| compound | symmetry | case | functional | remark | result | experiment |
|---|---|---|---|---|---|---|
| Pb5S4Se | C2/m | - | r2SCAN | doubtful | average electron effective mass 0.17 m_0 | - |
| Al8Te4SeS3 | - | isolated sheet | r2SCAN | - | average electron effective mass 0.46 m_0 | - |
| rock-salt RbH | Fm-3m | neutral Rb vacancy, 32-site supercell | PBE+D3(BJ) | - | cell spin magnetic moment 0.972 Bohr magnetons; largest atomic spin magnetic moment 0.101 Bohr magnetons | - |
| LaSO | Cmce | (110) facet, 5.4 Å thick layer | r2SCAN | - | calculated energy gap 2.51 eV | bulk LaSO (Cmce): band gap = 2.56 eV (powder, diffuse reflectance) |